Computed values

When NiSi2 (Fm-3m) is measured, the density is 4.93 g/cm³. According to DFT-PBEsol, NiSi2 (nickel disilicide) in I4/mcm has a cell length a of 5.497 Å, a c of 4.835 Å, a mass density of 5.221 g/cc, a mean nearest-neighbour distance of 2.404 Å and a minimum distance between any two atoms of 2.404 Å.
According to DFT-PBE, Ge substituting for P (next to 1 Al, 2 Ga and 1 In) in InGaAl2P4 in Pm (6.25% Ge) has a cell length a of 6.917 Å, a b-axis length of 3.984 Å, a c of 6.914 Å, a mean dopant-site bond length (CN = 4) of 2.503 Å and a relative variation of the volume per atom of 0.846 %.
According to DFT-PBEsol, Ce substituting for Y in YIn2AlO6 in R3 (25% Ce) has a cell length a of 5.442 Å, a c of 13.84 Å, a mean dopant-site bond length (CN = 6) of 2.372 Å and a relative variation of the volume per atom of 0.557 %.
According to DFT-PBE, a Hg dopant on an In site in AgInOSe in I212121 (25% Hg doping) has a cell length a of 5.268 Å, a b-axis length of 6.008 Å, a c of 10.97 Å, a mean dopant-site bond length (CN = 2) of 2.357 Å and a relative variation of the volume per atom of -0.130 %.
At the DFT-PBEsol level, In2GaP3 in P1 shows a cell length a of 4.045 Å, a b-axis length of 7.033 Å, a c of 10.70 Å, a mass density of 4.616 g/cc, a mean nearest-neighbour distance of 2.435 Å and a Ga–neighbour distance averaged over the 4 closest atoms of 2.389 Å.
At the rev-vdW-DF2 level, W2Mo2Se7Te in Pm shows a cell length a of 6.890 Å, a b-axis length of 3.334 Å and a c of 11.55 Å.
Measurements on GaSe (phase not stated) find a density of 5 g/cm³. At the DFT-PBEsol level, GaSe (gallium(II) selenide) in I4/mcm shows a cell length a of 7.579 Å, a c of 6.192 Å, a mass density of 5.553 g/cc, a mean nearest-neighbour distance of 2.598 Å and a Ga–neighbour distance averaged over the 4 closest atoms of 2.789 Å.
At the DFT-PBEsol level, GaAlNP in P3m1 shows a cell length a of 3.494 Å, a c of 11.50 Å, a mass density of 3.871 g/cc, a mean nearest-neighbour distance of 2.064 Å and a minimum distance between any two atoms of 1.900 Å.
According to DFT-PBE, N substituting for O (site 4 of 5) in SiO2 in C2 (1 in 16) has a cell length a of 7.820 Å, a b-axis length of 12.04 Å, a c of 5.023 Å, a mean dopant-site bond length (CN = 2) of 1.688 Å and a relative variation of the volume per atom of 1.755 %.
According to DFT (r2SCAN), a Cu dopant on a Cd site (site 2 of 5) in Cd5ZnS5Se in P3m1 (1 out of 20) has a cell length a of 4.093 Å, a c of 20.32 Å, a mean dopant-site bond length (CN = 4) of 2.330 Å and a relative variation of the volume per atom of -1.606 %.
At the PBE+D3(BJ) level, a substitutional As impurity in Se (selenium) in P3121 (+3% (0001) epitaxial strain, dopant fraction 1/27) shows a cell length a of 4.183 Å, a c of 4.999 Å, a mean dopant-site bond length (CN = 2) of 2.463 Å and a relative variation of the volume per atom of -0.994 %.
According to DFT-PBEsol, Ag substituting for Cu (site 2 of 4) in Co2PtCu4 in R3m (under -3.6% of biaxial strain in the (0001) plane, 6.25% Ag) has a cell length a of 2.485 Å, a c of 44.86 Å, a mean dopant-site bond length (CN = 12) of 2.546 Å and a relative variation of the volume per atom of 1.014 %.
According to DFT-PBEsol, Ta2NbC3 in Immm has a cell length a of 3.142 Å, a b-axis length of 4.444 Å, a c of 9.427 Å, a mass density of 12.39 g/cc, a mean nearest-neighbour distance of 2.216 Å and a minimum distance between any two atoms of 2.213 Å.
According to DFT-PBE, an Au dopant on an Ag site (site 1 of 3) in intermetallic Ag2CuSn in Pmm2 (25% Au doping) has a cell length a of 4.739 Å, a b-axis length of 5.943 Å, a c of 5.094 Å, a mean dopant-site bond length (CN = 12) of 2.946 Å and a relative variation of the volume per atom of 0.090 %.
Experiment gives Ag2O3 (Fdd2) a = 10.49, b = 12.869, c = 3.664 Å (diffraction, on the paper's own axes). According to DFT-PBEsol, Ag2O3 in Fdd2 has a cell length a of 10.44 Å, a b-axis length of 12.82 Å and a c of 3.684 Å.
At the DFT-PBEsol level, Si substituting for Al in In2GaAlO6 in P-6m2 (1 in 4) shows a cell length a of 3.304 Å, a c of 11.99 Å, a mean dopant-site bond length (CN = 5) of 1.774 Å and a relative variation of the volume per atom of 0.686 %.